{"compound": "Sb2S5", "space_group": "C2/c", "method": "MACE-MPA-0 (machine-learned potential)", "lowest zone-center optical phonon frequency (negative if imaginary) [cm^-1]": 20.05}
{"compound": "K₂TlAsCl₆", "space_group": "R3", "method": "DFT-HSE06", "remark": "doubtful: the cell may not be fully relaxed; without LO-TO splitting", "highest Γ-point phonon frequency [cm^-1]": 259}
{"compound": "Na₂AlGaS₃Te", "space_group": "P1", "method": "DFT-r2SCAN", "effective mass of electrons [mₑ]": 0.30}
{"compound": "Ge₃P₄", "space_group": "Fd-3m", "method": "WC", "volume [Å3/atom]": 19.7}
{"compound": "Au₅Ag", "space_group": "Cmmm", "system": "ε = +1% along [010], all other strain components zero", "method": "DFT-HSE06", "calculated band-gap energy [eV]": 0.00}
{"compound": "PdCd", "space_group": "Pm-3m", "method": "AM05", "volume [Å3/atom]": 16.5, "expt.": "PdCd (P4/mmm): volume = 16.64 Å³/atom (diffraction)"}
{"compound": "TiMo₅Sb₂", "space_group": "P-4m2", "method": "MACE-MPA-0 (machine-learned potential)", "heat of formation [eV per atom]": 0.00}
{"compound": "HfPd₃Zn₂", "space_group": "P4/mmm", "method": "GAM", "volume [Å3/atom]": 16.4}
{"compound": "CaIn₂P₂", "space_group": "R-3m", "method": "DFT-HSE06", "calculated band-gap energy [eV]": 1.08}
{"compound": "scheelite-type YVO4", "space_group": "I41/a", "system": "+2% uniaxial strain along [001], other dimensions held", "method": "DFT-HSE06", "calculated band-gap energy [eV]": 4.40, "expt.": "unstrained YVO4 (I41/amd): band gap = 3.5 eV (host of activated phosphor)"}
{"compound": "In₂Ga₂P₃Bi", "space_group": "R3m", "method": "DFT (LDA)", "remark": "doubtful: it includes the strain energy of another functional's geometry", "heat of formation [eV per atom]": -0.14}
{"compound": "MgAgZn", "space_group": "Imma", "method": "MACE-MPA-0 (machine-learned potential)", "remark": "without LO-TO splitting", "highest Γ-point phonon frequency [cm^-1]": 242}
{"compound": "MgZn₃Se₃Te", "space_group": "Amm2", "system": "(001) in-plane biaxial strain of +3%", "method": "DFT-PBEsol", "lowest zone-center optical phonon frequency (negative if imaginary) [cm^-1]": 47.36}
{"compound": "Sc₂AlN₃", "space_group": "I4/mmm", "system": "ε = +2.25% along [001], all other strain components zero", "method": "GAM", "calculated direct gap Eg,dir [eV]": 0.512}
{"compound": "SrCaNCl", "space_group": "P63mc", "method": "DFT-r2SCAN", "heat of formation [eV per atom]": -1.73}
{"compound": "CdSnF₆", "space_group": "P312", "method": "DD-RSH-CAM", "calculated direct gap Eg,dir [eV]": 10.60}
{"compound": "Cd₂PtAg", "space_group": "P4/mmm", "method": "WC", "remark": "without LO-TO splitting", "highest Γ-point phonon frequency [cm^-1]": 174}
{"compound": "SrB₂C₂", "space_group": "I4/mcm", "method": "DFT-HSE06", "calculated band-gap energy [eV]": 0.87}
{"compound": "NaLi₂InP₂", "space_group": "P-3m1", "method": "DFT-PBEsol", "harmonic average of the effective mass of holes over crystal directions [mₑ]": 0.731}
{"compound": "Sc₂NS", "space_group": "R-3m", "method": "DFT-HSE06", "volume [Å3/atom]": 14.2}
{"compound": "PbZn₄S₃Se₂", "space_group": "C2/m", "method": "PET-OMat-S (machine-learned potential)", "volume [Å3/atom]": 20.5}
{"compound": "FeCo₂Ge", "space_group": "P4/mmm", "method": "DFT-HSE06", "electronic density of states near the Fermi level (within about 0.4 eV) [states/eV per atom]": 0.149, "near-EF spin polarization [%]": 55.83, "highest spin magnetic moment among all atomic sites [Bohr magnetons]": 3.313}
{"compound": "Ge₃SeTe₂", "space_group": "P3m1", "system": "(0001) in-plane biaxial strain of +2.4%", "method": "DFT-HSE06", "calculated band-gap energy [eV]": 0.95}
{"compound": "ScHfCu₄", "space_group": "P4/mmm", "method": "r2SCAN+SOC", "electronic density of states near the Fermi level (within about 0.2 eV) [states/eV per atom]": 0.382}
{"compound": "Mn4Fe2GeSi", "space_group": "P-4m2", "system": "at 4 GPa", "method": "PET-OMat-S (machine-learned potential)", "volume [Å3/atom]": 11.1}
{"compound": "TlTaF₆", "space_group": "R-3", "method": "DFT (LDA)", "volume [Å3/atom]": 24.1}
{"compound": "V6Mo3Al2Zn", "space_group": "Immm", "method": "DFT-PBEsol", "remark": "without LO-TO splitting", "highest Γ-point phonon frequency [cm^-1]": 369}
{"compound": "V₄Co₄SiGe₃", "space_group": "P-43m", "system": "under 8 GPa pressure", "method": "DFT-HSE06", "calculated band-gap energy [eV]": 1.58}
{"compound": "La2ZnCu3", "space_group": "Pmm2", "method": "DFT-PBEsol", "volume [Å3/atom]": 20.3}
{"compound": "CaMg₂Se₂S", "space_group": "Imm2", "method": "DFT-r2SCAN", "mean electronic dielectric constant ε∞": 5.331, "static refractive index n(0) averaged over directions": 2.309}
{"compound": "TiMoC₂", "space_group": "R3m", "method": "DFT-r2SCAN", "lowest zone-center optical phonon frequency (negative if imaginary) [cm^-1]": 220.1}
{"compound": "GaAl₃N₃P", "space_group": "Cm", "method": "HSE12", "calculated band-gap energy [eV]": 0.92}